Simulation summary

With BLYP, we obtain for ThOSe (P4/nmm) a lattice constant a of 4.092 Å and a lattice constant c of 7.270 Å. Experimentally, ThOSe (P4/nmm) has a = 4.018, c = 7.02 Å (single crystal, 100 K, single-crystal X-ray diffraction). With PBE+D3, we obtain for tetragonal bismuth copper oxyselenide (BiCuOSe) (P4/nmm) a lattice constant a of 3.912 Å and a lattice constant c of 8.892 Å. In experiments on BiCuOSe (P4/nmm), a = 3.921, c = 8.913 Å (298 K). Calculations on C15 cerium dialuminide with r²SCAN+rVV10 yield a lattice constant a of 7.960 Å. In the lab, CeAl2 (Fd-3m) shows a = 8.06 Å (C15 (Cu2Mg type), diffraction). With GGA-PBEsol, we obtain for cubic Cu₂Mg (Fd-3m) a lattice constant a of 6.934 Å. Experimentally, it has a = 7.03 Å (C15 (Cu2Mg type)). With r²SCAN, we obtain for L21 AlCo₂Ti a lattice constant a of 5.817 Å. Experiment gives it a = 5.847 Å (L2_1 (Heusler)). Calculations on body-centered cubic tantalum metal with AM05 yield a lattice constant a of 3.277 Å. When Ta (Im-3m) is measured, a = 3.303 Å (diffraction). With MS2, we obtain for monoclinic samarium(III) oxide (Sm₂O₃) (C2/m) a lattice constant a of 14.151 Å, a lattice constant b of 3.599 Å, a lattice constant c of 8.809 Å and a cell angle β of 100.06 degrees. Measurements on it find a = 14.16, b = 3.621, c = 8.84 Å (powder X-ray diffraction, on the paper's own axes). Calculations on triclinic Nb₂S₁₁Tl₄ (P-1) with HSE06+D3 yield a lattice constant a of 7.557 Å, a lattice constant b of 8.748 Å, a lattice constant c of 13.114 Å, a cell angle α of 73.48 degrees, a cell angle β of 88.34 degrees and a cell angle γ of 86.14 degrees. Calculations on monoclinic ClO₈Pb₂Se₂V (P2₁) with BLYP yield a lattice constant a of 8.815 Å, a lattice constant b of 5.440 Å, a lattice constant c of 11.356 Å and a cell angle β of 113.24 degrees. In experiments on it, a = 8.333, b = 5.317, c = 10.71 Å (single crystal, 293 K, single-crystal X-ray diffraction, on the paper's own axes). Calculations on pyrite-type osmium ditelluride with OFR2 yield a lattice constant a of 6.404 Å. As measured, it has a = 6.38 Å (C2 (pyrite type), diffraction). With vdW-DF-cx, we obtain for alpha-cesium chloride a lattice constant a of 4.080 Å. When CsCl (Pm-3m) is measured, a = 4.12 Å. With LAK, we obtain for Heusler MnRh₂Sn (Fm-3m) a lattice constant a of 6.365 Å. When it is measured, a = 6.252 Å (diffraction). With BEEF-vdW, we obtain for hexagonal lanthanum(III) bromide a lattice constant a of 8.151 Å and a lattice constant c of 4.550 Å. In experiments on LaBr3 (P63/m), a = 7.97, c = 4.51 Å (Y(OH)3 type). With revPBE+D3, we obtain for CaB4O7 (P21/c) a lattice constant a of 7.811 Å, a lattice constant b of 9.952 Å, a lattice constant c of 14.468 Å and a cell angle β of 121.61 degrees. With revTPSS, we obtain for orthorhombic CsErTe₃Zn (Cmcm) a lattice constant a of 4.354 Å, a lattice constant b of 17.202 Å and a lattice constant c of 11.506 Å. Experimentally, CsErTe3Zn (Cmcm) has a = 4.36, b = 16.706, c = 11.534 Å (153 K, diffraction, on the paper's own axes). With SCAN, we obtain for celestine (SrSO4) (Pnma) a lattice constant a of 8.312 Å, a lattice constant b of 5.319 Å and a lattice constant c of 6.850 Å. Experimentally, it has a = 8.377, b = 5.35, c = 6.873 Å (diffraction, on the paper's own axes). With revTPSS, we obtain for tetragonal CdI₆Tl₄ (P4/mnc) a lattice constant a of 9.164 Å and a lattice constant c of 9.760 Å. Experimentally, CdI6Tl4 (P4/mnc) has a = 9.231, c = 9.595 Å (293 K, diffraction). With PBE0, we obtain for rock-salt lithium hydride a lattice constant a of 3.991 Å. Experimentally, it has a = 4.069 Å (rock-salt, single crystal, 298 K, deuteride, 7LiD isotopic composition, x-ray diffraction). With rVV10, we obtain for cubic CuS₄V₂ (Fd-3m) a lattice constant a of 9.907 Å. Experimentally, CuS4V2 (Fd-3m) has a = 9.824 Å (spinel). With GGA-PBE, we obtain for hcp Tb (P63/mmc) a lattice constant a of 3.633 Å and a lattice constant c of 5.677 Å. Experiment gives it a = 3.599, c = 5.696 Å. With r²SCAN+D3, we obtain for thiospinel CuRh₂S₄ a lattice constant a of 9.753 Å. Experimentally, it has a = 9.72 Å (spinel). Calculations on rhombohedral BFO with B3LYP yield a lattice constant a of 5.641 Å and a lattice constant c of 14.278 Å. As measured, it has a = 5.57, c = 13.9 Å (rhombohedrally distorted perovskite, 298 K, hexagonal axes). Calculations on fluorite-type lutetium dihydride (Fm-3m) with SCAN yield a lattice constant a of 4.969 Å. When it is measured, a = 5.033 Å (cubic fluorite-type, powder). Calculations on Zn2MoO4(TeO3) (P21) with LAK yield a lattice constant a of 5.194 Å, a lattice constant b of 8.507 Å, a lattice constant c of 7.342 Å and a cell angle β of 99.36 degrees.